formula & symmetry & system & theory & remark & result & measured \\
\hline
1T-SnSSe & - & sheet, 2-layer-thick film & HSE06@PBE & doubtful & E_vac − E_VBM 6.82 eV & - \\
Nb3Al8 & C2/m & - & PET-OMat-S (machine-learned potential) & - & volume per atom 16.2 Å³/atom & - \\
rutile VO2 & P42/mnm & (001) surface, 5.7 Å film & PBE & - & electronic density of states near the Fermi level (within about 0.2 eV) 0.492 states/eV per atom; degree of spin polarisation around EF 99.09 %; largest atomic spin magnetic moment 0.854 Bohr magnetons & - \\
Ag₂AlGaS₄ & No. 82 & - & r2SCAN & - & lattice parameter a 5.738 Å; length of lattice vector c 10.36 Å & - \\
Ni4AgCuSb2 & P4/mmm & - & LDA & - & volume per atom 13.4 Å³/atom & - \\
Nb₂W₃Mo₂ (0 0 1) & No. 12 & thickness t = 14.0 Å & LDA & - & electronic density of states near the Fermi level (within about 0.2 eV) 0.714 states/eV per atom & - \\
InGaAlAs₃ & No. 8 & - & PBEsol & - & volume per atom 24.5 Å³/atom & - \\
ScAgP₂S₆ & No. 163 & - & rev-vdW-DF2 & - & volume per atom 21.0 Å³/atom & volume = 21.28 Å³/atom (diffraction) \\
InGaAlSb₃ & No. 44 & - & PBEsol & - & volume per atom 30.8 Å³/atom & - \\
barium monosulfide (BaS) & - & (110) film, ≈11 Å thick, Ba → Sr substitution at the outermost Ba sites & PBE & - & E_vac − E_VBM 4.09 eV & - \\
ScGaBi2O6 & R3 & - & PBE & - & mean clamped-ion dielectric constant 6.058; n_avg (long-wavelength limit, mean over directions) 2.461; refractive index difference ne − no -0.088 & - \\
beta-trisilicon tetranitride & - & S(N) defect (site 1 of 2), 1/16 substitution & PBE & - & lattice parameter a 7.773 Å; length of lattice vector c 2.982 Å; mean distance between the dopant and its 3 nearest neighbours 2.140 Å; per-atom volume change ΔV/V0 4.952 % & - \\
HfIn (0 1 0) & No. 62 & thickness t = 4.1 Å & PBEsol & - & electronic density of states near the Fermi level (within about 0.2 eV) 0.895 states/eV per atom & - \\
SbBr3 & C2/m & sheet, 4 layers & PBE+D3(BJ) & - & E_vac − E_VBM 6.51 eV & - \\
GeBiSb₃Te₇ & No. 156 & neutral V(Sb) defect (site 1 of 3), vs. pure elements, 36 atoms/cell & PET-OMAD-S (machine-learned potential) & doubtful: it includes the strain energy of another functional's geometry & defect formation enthalpy ΔHf 1.26 eV & - \\
K3ClI2 & C2/m & neutral I vacancy, under +2.4% of biaxial strain in the (11-20) plane (on the ordered crystal's own axes), 24-atom cell & PBEsol & - & mean outward relaxation of the nearest neighbours around the defect -0.016 Å; maximum host-atom displacement Δr_max 0.036 Å & - \\
Sn2GeTe4Se2 & - & sheet & r2SCAN+D3(BJ) & - & electronic density of states near the Fermi level (within about 0.4 eV) 0.354 states/eV per atom; ΔE_mix vs. isostructural 2D Sn₂GeSe₆ and 2D Sn₂GeTe₆ 5.320 meV/atom & - \\
Zr₂VN₃ & No. 164 & - & PET-OMat-S (machine-learned potential) & without LO-TO splitting & ω_max(Γ) 516 cm-1 & - \\
tetrataenite (NiFe) & - & (1 1 0) surface plane, thickness t = 7.1 Å & PBEsol & - & electronic density of states near the Fermi level (within about 0.2 eV) 1.104 states/eV per atom; degree of spin polarisation around EF -70.35 %; largest atomic spin magnetic moment 2.973 Bohr magnetons & - \\
Mg₂CdZn₃S₆ & No. 156 & neutral V(S) defect (site 2 of 6), calculated in a cell of 36 atoms & PBE & - & mean outward relaxation of the nearest neighbours around the defect -0.308 Å; maximum host-atom displacement Δr_max 0.544 Å & - \\
LiC & No. 71 & N(C) defect, 1-in-16 doping, with -1.5% equibiaxial strain parallel to (100) & PBE & - & lattice parameter a 3.601 Å; unit-cell edge length b 4.757 Å; length of lattice vector c 5.286 Å; average distance from the impurity site to its closest neighbour 1.215 Å; per-atom volume change ΔV/V0 -1.173 % & - \\
ReTe2 & Pa-3 & (001) surface, 13.1 Å film & optB88-vdW & - & electronic density of states near the Fermi level (within about 0.2 eV) 0.610 states/eV per atom & - \\
lithium hexafluoroaurate (LiAuF₆) & No. 148 & (101̄0) surface plane, thickness t = 4.3 Å & PBE & doubtful: it includes the strain energy of another functional's geometry & E_surf 0.46 J m⁻² & - \\
Sn₂S₃Te & No. 46 & neutral Oᵢ defect, vs. pure elements, 24 atoms/cell & MACE-MPA-0 (machine-learned potential) & - & defect formation enthalpy ΔHf -1.25 eV & - \\
Ca₃MnO₄ & No. 12 & +0.5% in-plane biaxial strain, (010)-oriented (pseudocubic {110}) & PBE+U & - & largest atomic spin magnetic moment 4.586 Bohr magnetons & - \\
WMoTe4 & Cm & sheet, 3 layers & vdW-DF2 & doubtful & electron affinity 4.13 eV & - \\
auricupride (AuCu₃) & - & - & PBE+D3(BJ) & doubtful: it includes the strain energy of another functional's geometry & formation enthalpy -0.02 eV per atom & formation enthalpy = -28.45 kJ/mol (quoted from Orr) \\
calcium dicarbide (CaC₂) & No. 139 & neutral V(Ca) defect, supercell of 48 atoms, under calcium-rich conditions & PBEsol+D3(BJ) & doubtful: it includes the strain energy of another functional's geometry & defect formation enthalpy ΔHf 8.60 eV & - \\
TaNb3N4 & P-6m2 & (11-20) surface, 4.4 Å film & PBEsol & - & electronic density of states near the Fermi level (within about 0.2 eV) 0.715 states/eV per atom & - \\
Ge₆Si & No. 12 & - & PBE & - & lattice parameter a 17.57 Å; unit-cell edge length b 4.046 Å; length of lattice vector c 9.886 Å & - \\
In₂CTe (112̄0) & No. 160 & thickness t = 8.0 Å & PBEsol & - & E_vac − E_VBM 4.92 eV & - \\
Ga2O3 & - & (100) film, about 12 Å thick, with In for the outermost Ga & PBE & - & electron affinity 4.24 eV & - \\